{"compound": "InGaAsSb", "space_group": "Pm", "system": "-3% biaxial strain in the (010) plane", "method": "PBEsol", "computed VBM–CBM gap [eV]": 0.00}
{"compound": "sodium bismuth oxide (Na3BiO4)", "space_group": "I-42m", "method": "r²SCAN", "remark": "doubtful", "directionally averaged hole effective mass (harmonic mean) [m₀]": 1.983}
{"compound": "MnTe", "space_group": "Cmcm", "system": "-3% uniaxial strain along [010]", "method": "PBEsol", "DOS near EF (about ±0.4 eV) [states/eV per atom]": 0.724, "largest on-site spin moment [Bohr magnetons]": 3.447, "energy relative to the unstrained structure [meV atom⁻¹]": 4.160, "σ (uniaxial, tension positive) [GPa]": -1.903, "observed": "unstrained MnTe (NiAs type, P63/mmc): ordered moment 5 μB (for Mn)"}
{"compound": "lithium indium oxide (LiInO2)", "space_group": "P4/mmm", "system": "at 5 GPa", "method": "rev-vdW-DF2", "wavenumber of the lowest-lying optical phonon at the Brillouin zone centre (negative if imaginary) [cm^-1]": -396.5}
{"compound": "ScGaAl2P4", "space_group": "P4/mmm", "system": "+3% biaxial strain in the (001) plane", "method": "r²SCAN", "a-axis lattice constant [Å]": 3.751, "unit cell dimension c [Å]": 10.09, "calculated density [g/cm³]": 3.422, "⟨dNN⟩ [Å]": 2.491, "shortest Sc–X distance (X in the first shell) [Å]": 2.624, "longest Sc bond length in the first coordination shell [Å]": 2.652}
{"compound": "Sb2Se3", "space_group": "C2/c", "system": "at 2 GPa", "method": "PBE+D3(BJ)", "atomic volume [Å^3/atom]": 24.9, "observed": "Sb2Se3 (Pnma) at ambient pressure: volume 26.92 Å³/atom (diffraction)"}
{"compound": "Cu2CdGeO4", "space_group": "I4mm", "system": "on the lattice of Cu2CdSnO4", "method": "r²SCAN", "⟨dNN⟩ [Å]": 2.027, "mean Ge-site bond distance (CN = 4) [Å]": 2.003}
{"compound": "Sc2BGe2", "space_group": "I4/mmm", "method": "WC", "computed VBM–CBM gap [eV]": 0.00}
{"compound": "Pd5PtGe3", "space_group": "Amm2", "system": "-1.5% biaxial strain in the (001) plane", "method": "PBEsol", "a-axis lattice constant [Å]": 3.433, "unit cell dimension b [Å]": 11.34, "unit cell dimension c [Å]": 6.804, "calculated density [g/cm³]": 11.85, "⟨dNN⟩ [Å]": 2.505, "shortest Ge–X distance (X in the first shell) [Å]": 2.448}
{"compound": "lead selenide (PbSe)", "space_group": "Cmcm", "method": "rev-vdW-DF2", "computed smallest direct gap [eV]": 0.737, "observed": "PbSe (rocksalt, Fm-3m): smallest direct gap 0.29 eV (300 K)"}
{"compound": "Zr6CN3", "space_group": "R3", "system": "+2.25% uniaxial strain along [0001]", "method": "LDA", "DOS near EF (about ±0.2 eV) [states/eV per atom]": 0.600, "energy relative to the unstrained structure [meV atom⁻¹]": 6.767, "σ (uniaxial, tension positive) [GPa]": 6.840}
{"compound": "intermetallic Nb4Ni3Zn5", "space_group": "P63/mmc", "method": "PBE", "atomic volume [Å^3/atom]": 14.3}
{"compound": "CsGeCl3", "space_group": "Pm-3m", "system": "on the lattice of CsGeBr3", "method": "r²SCAN", "remark": "without LO-TO splitting", "highest optical phonon frequency at Γ [cm^-1]": 108, "observed": "unstrained CsGeCl3 (R3m): highest zone-centre phonon 237 cm⁻¹ (powder, unpolarised Raman)"}
{"compound": "ordered In0.5Ga0.5Te", "system": "two-dimensional (2D) nanosheet", "method": "PBEsol+SOC", "computed smallest direct gap [eV]": 1.107}
{"compound": "B20 PtAl", "space_group": "P213", "system": "at 8 GPa", "method": "r²SCAN", "computed VBM–CBM gap [eV]": 0.00, "observed": "PtAl (P213) at ambient pressure: band gap 0 eV (a metal, no gap)"}
{"compound": "WMoTe4", "space_group": "Cm", "system": "at 4 GPa", "method": "LDA", "computed VBM–CBM gap [eV]": 0.41}
{"compound": "ordered GaAs0.5Sb0.5", "space_group": "R3m", "system": "+3% uniaxial strain along [0001]", "method": "r²SCAN", "DOS near EF (about ±0.2 eV) [states/eV per atom]": 0.015, "energy relative to the unstrained structure [meV atom⁻¹]": 8.478, "σ (uniaxial, tension positive) [GPa]": 3.445}
{"compound": "ilmenite-type ZnSnO3", "space_group": "R-3", "system": "+1% biaxial strain in the (0001) plane", "method": "PET-OMat-S (machine-learned potential)", "wavenumber of the lowest-lying optical phonon at the Brillouin zone centre (negative if imaginary) [cm^-1]": 108.4}
{"compound": "Mn", "space_group": "I4/mmm", "method": "PBE", "atomic volume [Å^3/atom]": 11.5, "observed": "Mn (I-43m): volume 12.20 Å³/atom (diffraction)"}
{"compound": "H4FeO2Cl2", "space_group": "C2/m", "method": "PBE", "remark": "doubtful", "computed VBM–CBM gap [eV]": 0.20}
{"compound": "intermetallic LuPtSn", "space_group": "P-62m", "system": "+3% biaxial strain in the (0001) plane, other dimensions held", "method": "r²SCAN", "⟨dNN⟩ [Å]": 2.902, "shortest Lu–X distance (X in the first shell) [Å]": 3.053, "longest Lu bond length in the first coordination shell [Å]": 3.339}
{"compound": "SnSSe", "space_group": "P-3m1", "method": "rev-vdW-DF2", "wavenumber of the lowest-lying optical phonon at the Brillouin zone centre (negative if imaginary) [cm^-1]": 30.51}
{"compound": "ordered W0.5Mo0.5S2", "system": "two-dimensional (2D) nanosheet, +0.5% uniaxial strain in its plane, at right angles to a shortest lattice vector", "method": "PBEsol", "a-axis lattice constant [Å]": 3.143, "unit cell dimension b [Å]": 5.680, "⟨dNN⟩ [Å]": 2.402, "thickness t measured between outermost atomic centres [Å]": 3.461, "shortest Mo–X distance (X in the first shell) [Å]": 2.374, "longest Mo bond length in the first coordination shell [Å]": 2.751}
{"compound": "HfNbGe2O8", "space_group": "I-4m2", "method": "MACE-MPA-0 (machine-learned potential)", "K0 [GPa]": 199}